Computed values

r2SCAN+U run on trigonal Mn₂HfSe₆ [P-3m1, #164] finished: volume = 24.1 Å³/atom
r2SCAN+rVV10 run on orthorhombic Ca₅Ga₂As₆ [Pbam, #55] finished: volume = 23.5 Å³/atom [lab value: volume = 23.90 Å³/atom (diffraction)]
r²SCAN run on orthorhombic Pr₂Al₂Ge [Immm, #71] finished: volume = 24.4 Å³/atom
HSE06 run on monoclinic Na₃GeTaSi₃O₁₂ [Cc, #9] finished: volume = 12.2 Å³/atom
r²SCAN run on marcasite-type MnSb₂ finished: volume = 24.3 Å³/atom
r2SCAN+rVV10 run on InSb3Te6 [R3m] finished: volume = 32.4 Å³/atom
HSE06 run on tetragonal AgIn₃As₂Te₂ [P-4m2, #115] finished: volume = 31.2 Å³/atom
r²SCAN run on cubic Sc₄Co₇Ge₆ [Im-3m, #229] finished: volume = 14.0 Å³/atom
r²SCAN run on NaHg2O2I [P6222] finished: volume = 21.8 Å³/atom [lab value: volume = 21.50 Å³/atom (diffraction)]
r²SCAN run on TmPt3Ga2 [P63/mmc] finished: volume = 16.8 Å³/atom
r²SCAN run on CuNi7S16 [R-3] finished: volume = 15.4 Å³/atom
r²SCAN run on triclinic Cu₅Au₄Al [P-1, #2] finished: volume = 14.2 Å³/atom
r²SCAN run on Be35MnSe36 [Cm] finished: volume = 18.1 Å³/atom
r²SCAN run on HT-TiPtGe [Pnma, #62], nonmagnetic calculation finished: volume = 15.6 Å³/atom
r²SCAN run on rhombohedral Ra₄SrZr₅O₁₅ [R-3m, #166] finished: volume = 15.1 Å³/atom
HSE06 run on cubic SrSm₂O₄ [Fd-3m, #227] finished: volume = 17.8 Å³/atom
r²SCAN run on orthorhombic Ti₂PdCu₂ [Immm, #71], nonmagnetic calculation finished: volume = 14.0 Å³/atom
r²SCAN run on MnMoN2 [Pbcm] finished: volume = 10.0 Å³/atom
r2SCAN+rVV10 run on chalcopyrite BeSnAs₂ [I-42d, #122] finished: volume = 22.0 Å³/atom
r2SCAN+rVV10 run on tetragonal BeTe [P4/nmm, #129] finished: volume = 23.8 Å³/atom
r2SCAN+rVV10 run on CsAuSnSe3 [C2/m] finished: volume = 33.3 Å³/atom
r²SCAN run on CaNiAl2 [Cmcm] finished: volume = 18.6 Å³/atom
r²SCAN run on Hf5Ge2Si2 [Pnma] finished: volume = 18.1 Å³/atom
HSEsol run on monoclinic Mg₁₅ZnSn₁₆As₁₆P₁₆ [C2, #5] finished: volume = 25.5 Å³/atom